Calculated properties

Task: estimate the vdW-DF2 result for oldhamite (CaS).
Answer: TO phonon at Γ 210 cm⁻¹
When it is measured, the zone-centre TO phonon is 229 cm⁻¹.

Task: estimate the MS2 result for Cs2HfF6 in P-3m1.
Answer: volume 19.8 Å³ per atom
In the lab, it shows a volume of 19.65 Å³/atom (diffraction).

Q: What does r2SCAN+rVV10 give for alpha-Bi2Mo3O12?
A: The static dielectric constant is 25.7.
As measured, it has a static permittivity of 19 (ceramic, at microwave frequency).

Task: estimate the HISS result for BaCuSeF in P4/nmm, tetragonal (on the r2SCAN structure).
Answer: computed band gap 2.95 eV
In experiments on it, the band gap is 3.0 eV (P4/nmm, 298 K, bulk, undoped).

Q: What does LAK give for AlAs?
A: The elastic constant C33 is 117 GPa, the elastic constant C44 is 60.6 GPa and the elastic constant C66 is 60.6 GPa.
As measured, it has a C44 of 57.2 GPa (zinc blende, 300 K).

Q: What does revPBE give for KAg2SbS3 in P-1?
A: The formation energy is -0.43 eV per atom.

Task: estimate the r2SCAN+D4 result for CoPS3 in C2/m (remark: in its own antiferromagnetic order).
Answer: magnetic moment 0.00 μB per atom

Q: What does HSE06+D3 give for delta-CsPbI3 in Pnma, orthorhombic?
A: The lattice constant a is 10.300 Å, the lattice constant b is 4.725 Å and the lattice constant c is 17.549 Å.
Experimentally, it has a = 10.45, b = 4.796, c = 17.76 Å (295 K, diffraction, on the paper's own axes).